First-principles data

compound, symmetry, case, observed, method, remark, result
Sr2BiNbO6, R-3, -, -, HSE06+BSE, -, refractive index at 589 nm with excitons 2.570
tetragonal GaMn2AgSe4, No. 121, -, -, PET-OMat-S+D3(BJ) (machine-learned potential), not the ground state; without LO-TO splitting, highest zone-center phonon frequency 242 cm-1
tetragonal Al2CO (aluminium monoxycarbide), No. 122, -, -, PBEsol, -, static dielectric constant 11.6
triclinic HgAgLiSiSe3Te, No. 1, -, -, HSE06, -, mean electron effective mass 0.17 m_e
Mg2PN3, Cmc21, "+2% biaxial strain in the (100) plane, other dimensions held", -, DD-RSH-CAM, -, calculated smallest direct gap 6.597 eV
monoclinic Zn4BeSe2Te3, No. 8, 2 GPa, -, PBEsol, doubtful, mean electronic relative permittivity 8.188; long-wavelength refractive index (mean over directions) 2.861
cubic Pd (palladium), No. 225, "ε_biax = +1.5% in the (111) plane, all other strains zero", "unstrained Pd (Fm-3m): plasma energy = 5.46 eV (Drude fit by eye to infrared optical constants), plasma energy = 6.5 eV (crystalline, Drude fit), plasma energy = 5.5 eV", rMS-RPBEl, -, "density of states within about 0.2 eV of the Fermi level 2.190 states/eV per atom; mean Fermi velocity 2.925 10⁵ m/s; Drude plasma energy (mean over directions) 7.199 eV; Drude plasma energy (in the basal plane) 7.105 eV; Drude plasma energy (along c) 7.383 eV; resistivity times mean free path, ρλ (mean over directions) 4.438 10⁻¹⁶ Ω m²"
tetragonal In2Pd3, No. 139, lattice parameters set to Pd3Al2 values, -, PET-OMat-S (machine-learned potential), -, lowest optical phonon at the zone centre (negative if imaginary) 123.6 cm⁻¹
tetragonal Zn2CdMg, No. 139, -, -, PBEsol, without LO-TO splitting, highest zone-center phonon frequency 226 cm-1
ZrRuIrSi2, I-4m2, -, -, HISS, -, volume 15.2 Å³/atom
Ta4WRu3, I4/mmm, -, -, r2SCAN-L, -, formation energy -0.31 eV/atom
rhombohedral Mo4Zr, No. 166, -, -, PET-OMat-S (machine-learned potential), -, volume 16.8 Å³/atom
tetragonal Nb2Ge, No. 129, -, -, PBEsol, -, "density of states within about 0.2 eV of the Fermi level 0.545 states/eV per atom; Drude plasma energy (mean over directions) 4.372 eV; Drude plasma energy (in the basal plane) 4.731 eV; Drude plasma energy (along c) 3.544 eV; resistivity times mean free path, ρλ (mean over directions) 13.26 10⁻¹⁶ Ω m²; resistivity times mean free path, ρλ (in the basal plane) 12.04 10⁻¹⁶ Ω m²"
trigonal NbSTe, No. 156, -, -, rVV10, -, lowest optical phonon at the zone centre (negative if imaginary) 19.40 cm⁻¹
trigonal Ga2Au2CaSr, No. 164, "+1.5% strain along the [1-100] axis, no transverse cell relaxation", -, HSE06, -, calculated band gap 0.00 eV
orthorhombic AgCoLaSi2, No. 22, -, -, PBEsol+SOC, -, net magnetic moment 0.24 μB/atom